Simulation summary

LAK run on wurtzite AlAs finished: calculated smallest valence-to-conduction band gap at the same k-point = 2.493 eV; vs observed: AlAs (F-43m): smallest direct gap 2.9 eV (300 K)
SCAN run on Nb1 O4 Sc1 (No. 115), under 6 GPa finished: calculated smallest valence-to-conduction band gap at the same k-point = 2.630 eV; vs observed: Nb1 O4 Sc1 (monoclinic wolframite-type, P2/c) at ambient pressure: band gap 4.8 eV (powder, UV-vis diffuse reflectance)
PBEsol+U run on Mo1 O9 W2 (No. 164), +3.6% isotropic strain within the (0001) plane finished: calculated smallest valence-to-conduction band gap at the same k-point = 0.487 eV
HSE06 run on F6 K1 Mn2 Rb1 (No. 225) finished: calculated smallest valence-to-conduction band gap at the same k-point = 5.392 eV, max. atomic spin moment ms = 4.628 μB
PBE0 run on S1 Zn1 (No. 194) finished: calculated smallest valence-to-conduction band gap at the same k-point = 3.813 eV; vs observed: S1 Zn1 (β, F-43m): band gap 3.6 eV (0 K)
r²SCAN run on Al2 Bi1 La1 O6 (No. 123) finished: calculated smallest valence-to-conduction band gap at the same k-point = 3.706 eV
HSE06 run on NaSbSeTe (P3m1) finished: calculated smallest valence-to-conduction band gap at the same k-point = 0.598 eV
r²SCAN run on YAlIn2N4 (Pmm2), on the lattice of YSc2AlN4 finished: calculated smallest valence-to-conduction band gap at the same k-point = 1.190 eV
r2SCAN+rVV10 run on 2H-WTe2 (No. 194) finished: calculated smallest valence-to-conduction band gap at the same k-point = 1.069 eV
PBE run on BaPbTi2O6 (P4/mmm) finished: calculated smallest valence-to-conduction band gap at the same k-point = 1.892 eV
LDA (VWN) run on LaGaO3 (Imma) finished: calculated smallest valence-to-conduction band gap at the same k-point = 3.206 eV; vs observed: LaGaO3 (Pnma): band gap 4.4 eV
PBE run on Ag1 Bi1 Cr1 Mo1 O8 (No. 82), -3% isotropic strain within the (110) plane finished: calculated smallest valence-to-conduction band gap at the same k-point = 1.500 eV
r²SCAN run on In1 N3 Sc1 Y1 (No. 12), under 16 GPa finished: calculated smallest valence-to-conduction band gap at the same k-point = 1.898 eV
HSE06@PBE run on Cd2 Mg2 S1 Se1 Te2 (No. 25) finished: calculated smallest valence-to-conduction band gap at the same k-point = 1.869 eV
HSE03 run on In2AlAs3 (P3m1), -3% uniaxial strain along [1-100] finished: calculated smallest valence-to-conduction band gap at the same k-point = 0.773 eV
HSE06 run on hexagonal MoSi2 finished: calculated smallest valence-to-conduction band gap at the same k-point = 1.104 eV